Simulation summary

Hf6CoGa2 (space group P-62m), Mo substituting for Hf (13-fold site), 16.7% Mo by r²SCAN => a-axis length 7.524 angstrom, lattice parameter c 3.344 angstrom, mean dopant–neighbour distance over the 13 closest atoms 3.017 angstrom, relative change in volume per atom -4.560 %
cadmium monosulfide (space group Pmmn, #59), (010) surface plane, 19.1 Å film by LDA => IP 6.1 eV [measured: CdS (P63mc): ionisation energy = 7.26 eV (photoemission)]
AgPd5InSb (space group I4mm) by PET-OMAD-S (machine-learned potential) (remark: doubtful: the cell and its end members may not have kept one structure) => mixing energy relative to Ag₆InSb and Pd₆InSb in the I4/mmm structure -55.11 meV/atom
indium gallium antimonide (In₅GaSb₆) (space group C2, #5) by HISS+SOC => theoretical E_gap 0.3 eV